DFT results

We ran BLYP on Mg2CaSb2 (space group P-3m1, no. 164) (uniaxial [11-20] strain of +1%) and found that its volume is 30.2 Å³ per atom. Measurements on unstrained Mg2CaSb2 (P-3m1) find a volume of 28.51 Å³/atom (diffraction). We ran HSE06 on GeSe2 (space group P41212) (remark: without LO-TO splitting) and found that its top optical phonon is 318 cm⁻¹.